DFT results

Compound  Space group  Case  Functional  Remark  Highest Γ-point phonon frequency [1/cm]  measured
BiSBr  P21/m  -  HSE06+D3  without LO-TO splitting  265  BiSBr (Pnma): highest zone-centre phonon = 287 cm⁻¹ (at room temperature, by Raman spectroscopy, on crystals)
monoclinic TaMo2N  C2/m  constrained to the TaV2N lattice  MACE-MPA-0 (machine-learned potential)  without LO-TO splitting  731  -
tetragonal BaLa2Cu  P4mm  -  PET-MAD-S 1.6 (machine-learned potential)  without LO-TO splitting  113  -
orthorhombic CrIr  Pmma  -  AM05  without LO-TO splitting  281  -